DFT results

compound  space group  case  method  remark  highest zone-center phonon [cm-1]  measured
Au$_2$BaHfSe$_4$  I222, #23  -  PET-OMAD-S (machine-learned potential)  without LO-TO splitting  230  -
AlInN$_4$Y$_2$  Cmmm, #65  -  PET-OMAD-S (machine-learned potential)  without LO-TO splitting  638  -
inverse perovskite InLa$_3$N  -  +4.5% biaxial strain in the (001) plane  r2SCAN  without LO-TO splitting  323  -
ordered GaTe$_{0.5}$Se$_{0.5}$  P6$_3$mc, #186  +1.6% biaxial strain in the (0001) plane  LDA  without LO-TO splitting  295  -
Sb4TeSe3I4  P3m1  -  PET-OMAD-S+D3(BJ) (machine-learned potential)  without LO-TO splitting  201  -
Ag$_4$Te$_4$Zr  I$\bar{4}$2m, #121  -  PET-OMat-S (machine-learned potential)  without LO-TO splitting  205  -
C$_8$H$_{12}$N$_4$  P$\bar{1}$, #2  at 1 GPa  HSE06+D3(BJ)  without LO-TO splitting  3195  -
BaPbHf2O6  Pmm2  +6.75% shear strain between [001] and [010]  PBEsol  without LO-TO splitting  742  -
C$_{10}$H$_{10}$I$_4$N$_2$Pt  C2/m, #12  -  PET-MAD-S 1.6+D3(BJ) (machine-learned potential)  without LO-TO splitting  3236  -
C$_{26}$H$_{17}$I$_2$NO$_4$  P$\bar{1}$, #2  -  SevenNet-l3i5+D3(BJ) (machine-learned potential)  without LO-TO splitting  3196  -
L12 Pd$_3$Ti  -  -  PBEsol  without LO-TO splitting  219  -
Fe$_3$Mn$_{13}$  Amm2, #38  -  MEAM (force field)  without LO-TO splitting  232  -
FeAg3  Pm-3m  -  PBEsol  not the ground state; without LO-TO splitting  190  -
COS (carbonyl sulfide)  R3m, #160  at 1 GPa  HSE06+D3  without LO-TO splitting  2098  COS (R3m): highest zone-centre phonon 2004 cm⁻¹ (film, 65 K, infrared transmission at normal incidence)
Cs$_2$GeMg  Cmcm, #63  -  PBEsol  without LO-TO splitting  322  -
YZrNO2  I212121  -  MACE-MPA-0 (machine-learned potential)  without LO-TO splitting  782  -
Co$_2$Ni$_3$Pt$_2$  R3m, #160  -  EAM (force field)  without LO-TO splitting  301  -
Cs$_2$F$_6$LiN  Fm$\bar{3}$m, #225  -  PET-OMat-S (machine-learned potential)  without LO-TO splitting  430  -
Mn$_2$Se$_4$Si  I$\bar{4}$2m, #121  -  PET-OMat-S (machine-learned potential)  doubtful: it relaxed to a cell whose proportions differ from the given one's by over 8%; without LO-TO splitting  399  -
HgNi$_2$Sc$_3$  P4/mmm, #123  -  PBEsol  without LO-TO splitting  255  -
Cu$_2$Nb  I4/mmm, #139  -  HSE06  without LO-TO splitting  213  -
ZnSnO3  Amm2  -  PBEsol  without LO-TO splitting  717  -
CoIrLa  Imma, #74  at 20 GPa  PBEsol  without LO-TO splitting  289  -
InLaPd  P$\bar{6}$m2, #187  -  PET-OMAD-S (machine-learned potential)  doubtful: it relaxed to a cell whose proportions differ from the given one's by over 8%; without LO-TO splitting  159  -